Simulation summary

magnesium zirconium copper germanide (Mg₂ZrCu₄Ge) (space group P4/mmm)
functional: SevenNet-0 (machine-learned potential)
bulk modulus: 90 GPa

TiTaPdAl3 (space group Amm2)
functional: MACE-MPA-0 (machine-learned potential)
bulk modulus: 158 GPa

NiCuAl2 (space group Fm-3m)
functional: HSE12s
bulk modulus: 147 GPa

Hg₃S₂Se (space group Immm)
functional: r2SCAN
bulk modulus: 73 GPa

Y₃CuAl₃Sn₂ intermetallic (space group P6̄2m)
functional: HSE06
bulk modulus: 76 GPa

magnesium silver indium sulfide (Mg₂AgInS₄) (space group Cm)
functional: r2SCAN
bulk modulus: 56 GPa

lanthanum gallium selenide (LaGaSe₂) (space group P2₁)
functional: r2SCAN
bulk modulus: 54 GPa

Hg₂Mg₃S₂Te₃ (space group R3m)
functional: PET-OMat-S (machine-learned potential)
bulk modulus: 38 GPa

Ti2AgNiAl2 (space group P-6m2)
functional: PBEsol
bulk modulus: 134 GPa

TaCo₃Zn₂ intermetallic (space group P4/mmm)
functional: PBEsol
bulk modulus: 201 GPa

LaSrMg₄ intermetallic (space group F4̄3m)
functional: MACE-MPA-0 (machine-learned potential)
bulk modulus: 28 GPa

zinc-blende CdS (space group F-43m)
functional: PET-MAD-S 1.6 (machine-learned potential)
bulk modulus: 60 GPa
observed: CdS (P63mc): bulk modulus 62 GPa

Ba2ScO3F (space group P4/nmm)
functional: SevenNet-l3i5+D3(BJ) (machine-learned potential)
bulk modulus: 83 GPa

AlB₄N₅ (space group I4̄m2)
functional: PET-MAD-S 1.6 (machine-learned potential)
bulk modulus: 317 GPa

W₃V intermetallic (space group Cmcm)
functional: PBEsol
bulk modulus: 292 GPa

YNi₂Zn₃ intermetallic (space group P6/mmm)
functional: SevenNet-l3i5 (machine-learned potential)
bulk modulus: 124 GPa

TaPt2 (space group I4/mmm)
functional: rev-vdW-DF2
bulk modulus: 265 GPa

Mo3TiC4 (space group Cmmm)
functional: PBEsol
bulk modulus: 340 GPa

Ta3Mn2 (space group R-3m)
functional: PBEsol
bulk modulus: 237 GPa

Al3N2P (space group I-4m2)
functional: HISS
bulk modulus: 163 GPa

zinc tin sulfide (Zn₂SnS₄) (space group I4̄2m)
functional: PET-OMat-S (machine-learned potential)
bulk modulus: 35 GPa

BaYLiAg intermetallic (space group I4/mmm)
functional: HSE06
bulk modulus: 25 GPa

silver copper thallium selenide (AgCuTl₂Se₄) (space group I4̄2m)
functional: PET-OMat-S (machine-learned potential)
bulk modulus: 44 GPa

barium lead selenide (BaPbSe₂) (space group R3̄m)
functional: PBEsol
bulk modulus: 46 GPa